Simulation summary

Hf3In5 (space group Cmmm) by PBEsol => volume 21.2 Å³ per atom
HfPdCu (space group P4/mmm) by optPBE-vdW => volume 16.3 Å³ per atom
vacancy-ordered double perovskite Rb2TiCl6 (space group Fm-3m) by LDA => volume 24.3 Å³ per atom; vs experiment: volume = 27.13 Å³/atom (diffraction)
WPt3Cu2 (space group P4/mmm) by r2SCAN => volume 14.1 Å³ per atom
Cs2TaBr4I2 (space group I4/mmm) by PBEsol (remark: doubtful: two programs disagree under PBEsol) => volume 36.2 Å³ per atom
CaAg2GeS2Se2 (space group C2) by PET-MAD-S 1.6 (machine-learned potential) => volume 23.6 Å³ per atom
AgCu (space group P4/nmm) by PBEsol => volume 14.0 Å³ per atom
Sn3PbHgSe5 (space group Cm) by PBEsol (remark: doubtful: the cells may differ in a second way, such as a distortion that only some of them made, so their differences needn't come from the stated change) => volume 26.1 Å³ per atom